compound & symmetry & system & experiment & method & result \\
\hline
monoclinic K2Bi2Ta2WO12 & Pc, no. 7 & - & - & r²SCAN & ρ_calc 8.01 g/cm^3; decomposition energy ΔEd (compound minus competing phases) 21 meV per atom; cohesive energy Ec 5.75 eV atom⁻¹ \\
CsMgH3 & R-3m & - & - & r²SCAN & ρ_calc 3.20 g/cm^3; decomposition energy ΔEd (compound minus competing phases) -1 meV per atom; cohesive energy Ec 2.21 eV atom⁻¹ \\
PdPo2 & P-3m1 & wavelength: 633, thickness: 10 & - & GGA-PBE & lowest principal plasma energy 5.06 eV; optical reflectivity at a wavelength of 633 nm 81 %; localised surface plasmon Q factor (−ε1/ε2) for 633 nm light 1.51; CIELAB lightness 91; a* (redness/greenness) 0.00; b* color value (+ yellow, − blue) 5 \\
NaGeIO6 & P312 & - & - & r²SCAN & magnetic moment 0.00 μ_B/atom \\
orthorhombic Nb5Pt3 & Fmmm, no. 69 & - & - & r²SCAN & ρ_calc 12.90 g/cm^3; cohesive energy Ec 6.67 eV atom⁻¹; density of states at the Fermi level 0.917 per eV per atom \\
hexagonal Ti2CSb & P63/mmc, no. 194 & - & - & r²SCAN & ρ_calc 6.38 g/cm^3; decomposition energy ΔEd (compound minus competing phases) 8 meV per atom; cohesive energy Ec 5.65 eV atom⁻¹; density of states at the Fermi level 0.64 per eV per atom \\
PdPb2 & I4/mcm & - & volume 22.95 Å³/atom (diffraction) & r²SCAN & atomic volume 23.6 Å³ per atom \\
tetragonal NbO2 & I41/amd, no. 141 & - & - & r²SCAN & width of the transparency window above the lowest plasmon 1.27 eV; hyperbolic bandwidth 1.17 eV; C* 43; CIELAB lightness 81; a* (redness/greenness) -1; b* color value (+ yellow, − blue) 43 \\